DFT results

DFT (PBEsol) run on Co3Ni5 in P4/mmm finished: enthalpy of formation = 0.0 eV atom⁻¹
hybrid DFT (HSE06) run on SrCaZnP2 in Cmc2_1, (001)-plane biaxial strain: -1% finished: lattice parameter along the a axis = 4.115 Å, lattice constant b = 16.05 Å, lattice parameter c = 7.046 Å, calculated density = 3.642 g/cc, mean distance to the closest neighbouring atom = 2.660 Å, shortest P–X distance (X in the first shell) = 2.435 Å
DFT (PBEsol) run on trimanganese dinitride (Mn3N2) in I4/mmm, +1.5% axial strain in the [001] direction (remark: not the ground state) finished: DOS within ~0.2 eV of E_F = 0.677 states/eV per atom, electron spin polarization in an energy window around E_F = -40.41 %, maximum site-projected spin moment = 2.771 μB, total energy per atom referenced to zero strain = 2.232 meV atom⁻¹, uniaxial normal stress (compression negative) = 5.322 GPa; vs experiment: unstrained Mn3N2 (I4/mmm): ordered moment 3.4 μB (for Mn, 11 K, neutron powder diffraction)
DFT (r2SCAN) run on Cu3AgZn2Si2Te8 in C2, (010)-plane biaxial strain: +1% finished: median optical transition energy = 3.658 eV, total energy per atom referenced to zero strain = 1.117 meV atom⁻¹, mean biaxial stress (tension positive) = 0.664 GPa
AM05 run on YZnIn in P-6m2 (remark: doubtful: it includes the strain energy of another functional's geometry) finished: energy relative to the C2/m phase = 3.49 meV atom⁻¹
MACE-MPA-0 (machine-learned potential) run on Fe2Au6Ni in C2/m finished: min. optical phonon freq. at Γ (imag. as negative) = 53.57 1/cm
vdW-DF3-opt1 run on WOCl4 in I4 finished: C33 = 89.71 GPa, C44 = 11.33 GPa, Hill-averaged Poisson ratio = 0.228
WC run on beta-CrPO4 in Cmcm, spins alternating (110) planes (remark: doubtful: it includes the strain energy of another functional's geometry) finished: total energy with respect to the ferromagnetically initialized calculation = -5.62 meV per Cr atom
DFT (r2SCAN) run on Sc2GeS in P3m1 finished: DOS within ~0.2 eV of E_F = 0.573 states/eV per atom
rev-vdW-DF2 run on zirconium disulphide (ZrS2) in R-3m finished: bulk modulus K = 37 GPa; vs experiment: ZrS2 (P-3m1): bulk modulus 32.7 GPa (powder, synchrotron XRD without pressure medium)
DFT (PBEsol) run on Sc2S2Se in Immm, +1.5% shear deformation between [001] and [100] finished: electron band mass = 0.42 m₀
DFT (r2SCAN) run on LiSeAsS in Cm, (100)-plane biaxial strain: -0.5% finished: strong-absorption edge at α = 10 × 10⁴ cm⁻¹ = 0.794 eV, reflectance at 589 nm = 38.07 %, refractive index at a wavelength of 589 nm = 2.924, k at 589 nm = 1.867, refractive index at a wavelength of 193 nm = 2.111, k at 193 nm = 1.410
rVV10 run on HfZrTi2Mn2Ru2 in P-4m2 finished: net magnetization = 0.1 Bohr magnetons per atom
GLLB-SC run on MgPbP2 in I-42d finished: electron band mass = 0.13 m₀
M06-SX run on Rb2CsNbO4 in I-42m, +4.5% shear strain between [001] and [100] finished: calculated VBM–CBM gap = 5.0 eV
hybrid DFT (HSE06) run on Ni7Cu2 in P-31m (remark: doubtful: the cell isn't fully relaxed) finished: DOS within ~0.2 eV of E_F = 0.350 states/eV per atom, electron spin polarization in an energy window around E_F = -28.33 %, maximum site-projected spin moment = 1.004 μB